Computed values

A (101) slab of Os8Al4Ge3Si6 [Cc] was studied in r2SCAN (remark: may be polar), where its surface energy σ equals 2.3 J/m^2. TlCuPSe3 [P2_1/c] was studied in HSE06, where its calculated smallest direct gap equals 2.12 eV and its calculated band-gap energy (incl. SOC) equals 1.97 eV. A (001) slab of BaSrOs2Ir2B4 [P-4m2] was studied in r2SCAN, where its work function φ equals 1.9 eV. MnTi2O4 [Fd-3m] was studied in r2SCAN, where its enthalpy of formation equals -2.8 eV atom⁻¹. NiPt3Si4 (nickel platinum silicide) [P2_1/m] was studied in r2SCAN, where its bandwidth of hyperbolic dispersion equals 0.00 eV, its CIE 1976 a,b chroma equals 2, its CIE 1976 lightness (L*) equals 72, its CIELAB red–green component equals -1, its CIELAB b* equals -2 and its smallest eigenvalue of the plasma frequency tensor equals 3.70 eV. Within r2SCAN, CaCoIr3Sn2Sb10 [P1] is found to have an average volume per atom of 24 Å3/atom. Within r2SCAN, LiCu2VSe4 (lithium copper vanadium selenide) [P-42m] is found to have an enthalpy of formation of -0.7 eV atom⁻¹. The (001) surface of CaTi2NbIn2 [P4/mmm] was studied in PBEsol, where its surface energy σ equals 1.1 J/m^2. pyrite-type PtP2 [Pa-3] (temperature: 600, bands: hse06, carriers: electrons, doping: 21) was studied in phonons at Γ and the response to a field (r2SCAN), where its relative permittivity ε_r (static, AMSET input) equals 19.9 and its effective polar phonon frequency in energy units equals 40 meV. TiO2 [C2/m] was studied in r2SCAN, where its shear modulus equals 54 GPa and its modulus of elasticity in tension equals 142 GPa. Experiment gives TiO2 (phase not stated) a shear modulus of 111 GPa. Experiment gives TiO2 (rutile, P42/mnm) a Young's modulus of 283 GPa (ceramic). InMoS2 (indium molybdenum sulfide) [P-3m1] was studied in r2SCAN+rVV10, where its density ρ equals 5.59 g/cm³, its E_compound − E_competing phases equals 37 meV per atom, its atomization energy per atom equals 4.41 eV atom⁻¹ and its Fermi-level density of states equals 0.17 per eV per atom. Re9Ir intermetallic [Amm2] was studied in time-dependent r2SCAN, where its energy of the dominant peak in the electron energy-loss spectrum from time-dependent DFT equals 28.9 eV. KNaSi2 (potassium sodium silicide) [I4_1/acd] was studied in r2SCAN, where its shear modulus equals 11 GPa and its modulus of elasticity in tension equals 28 GPa. Within Boltzmann equation in r2SCAN, MgAs2O6 [P-31m] (temperature: 300) is found to have a r2SCAN BTE lattice thermal conductivity at 300 K, averaged over x, y and z of 19.58 W/m-K, a lowest principal lattice thermal conductivity at 300 K from the phonon Boltzmann equation with r2SCAN force constants of 9.35 W/m-K, a κ_ph anisotropy ratio (max/min, 300 K, r2SCAN-BTE) of 2.64, a mean fractional phonon linewidth at T = 300 K from r²SCAN Boltzmann transport calculations of 0.90 % and a proportion of κ_L due to wave-like phonon tunnelling at 300 K (Boltzmann equation, r2SCAN) of 1.46 %. Ti6V4Fe19Si11 [P-4] was studied in r2SCAN (remark: the magnetic order is undecided), where its site magnetic moment (max.) equals 1.25 Bohr magnetons, its magnetization equals 0.02 T and its magnitude of the spin polarisation P at the Fermi energy equals 3 %. Within HSE06, Nowotny–Juza LiMgAs is found to have a calculated smallest direct gap of 2.26 eV. Y2ThRu6 [C2/c] was studied in PET-MAD, harmonic, on a structure that the potential relaxed and DFT didn't, where its MLIP-predicted lowest ω_opt(Γ) (< 0 if imaginary) equals 41 cm-1, its MLIP highest zone-center phonon frequency without the non-analytical correction equals 240 cm-1, its minimum phonon frequency over cell-doubling q-points with a machine-learned interatomic potential (negative values denote imaginary frequencies) equals 22 cm-1, its most negative phonon frequency (MLIP, 0 if no imaginary modes) equals 0 cm-1, its upper limit of the phonon spectrum predicted by an ML potential equals 243 cm-1 and its first moment of the normalised phonon DOS from a machine-learned potential equals 129 cm-1. Within Meep, on r2SCAN, Ta6InSn intermetallic [Pm-3] is found to have an image contrast of the mask's dense lines of 94.4 % and a mask's best-focus shift between two pitches of 6.4 nm. Within r2SCAN, a (20-1) slab of Cu2ZnGeTeS3 [Cm] (remark: may be polar) is found to have a surface energy σ of 0.5 J/m^2. A (100) slab of Cs4Ba3Bi(CO3)4SeF3 [Pmm2] was studied in r2SCAN+rVV10, where its surface energy σ equals 0.3 J/m^2. Within r2SCAN+U, Mg3Ni3MnO8 (magnesium nickel manganese oxide) [R-3m] is found to have an average volume per atom of 10 Å3/atom. Pb3Cu8ZnO8 (lead copper zinc oxide) [P2/c] was studied in r2SCAN+U, where its total magnetic moment per atom equals 0.0 Bohr magnetons per atom. Within Boltzmann equation in r2SCAN, LiScTi2O6 (lithium scandium titanium oxide) [R3] (temperature: 300) is found to have a mean phonon thermal conductivity at 300 K calculated with the r2SCAN functional of 5.5 W/m-K, a lowest principal lattice thermal conductivity at 300 K from the phonon Boltzmann equation with r2SCAN force constants of 4.93 W/m-K, a κ_ph anisotropy ratio (max/min, 300 K, r2SCAN-BTE) of 1.18, a mean fractional phonon linewidth at T = 300 K from r²SCAN Boltzmann transport calculations of 2.92 % and a proportion of κ_L due to wave-like phonon tunnelling at 300 K (Boltzmann equation, r2SCAN) of 10.76 %. Sr2HfSi2O8 [R-3m] was studied in r2SCAN, of the electrons alone, at long wavelengths, where its birefringence magnitude equals 0.010 and its refractive index n equals 1.909. LiI2 (lithium iodide) [Cm] was studied in r2SCAN+D4, where its enthalpy of formation equals -0.9 eV atom⁻¹. tetrarooseveltite (BiAsO4) was studied in r2SCAN, where its average volume per atom equals 13 Å3/atom. Experimentally, it has a volume of 12.58 Å³/atom (diffraction). MgCu3H (magnesium copper hydride) [Pm-3m] was studied in PBEsol, where its logarithmic average phonon frequency ω_log equals 32.7 meV, its London penetration depth λ_L in the clean limit equals 35 nm, its ξ_clean equals 50 nm, its spread of SC gap Δ(k) over the FS equals 146 % and its electron–phonon coupling constant times mean square phonon energy equals 1483 meV². Within a model fitted to full electron-phonon transport (PBEsol, on bands fitted to HSE06's, with spin-orbit coupling), AgSe [Pa-3] (carriers: holes) is found to have a p-type PF_max (averaged over directions, model fitted to full electron-phonon matrix elements) of 6.3 μW/(cm K²). Within r2SCAN+rVV10, MgAl2S4 [Fd-3m] is found to have an enthalpy of formation of -1.4 eV atom⁻¹. Within PBEsol, K2ZnTiSe4 (potassium zinc titanium selenide) [I-42m] is found to have an enthalpy of formation of -1.0 eV atom⁻¹. A (11-22) slab of CsTi2SbO6 [P6_3] was studied in r2SCAN, where its surface energy σ equals 0.4 J/m^2. BaZr2Ti4O13 (barium zirconium titanium oxide) [C2/m] was studied in r2SCANh, where its calculated smallest direct gap equals 4.06 eV, its calculated band-gap energy (incl. SOC) equals 4.03 eV, its density ρ equals 4.31 g/cm³ and its E_compound − E_competing phases equals 209 meV per atom.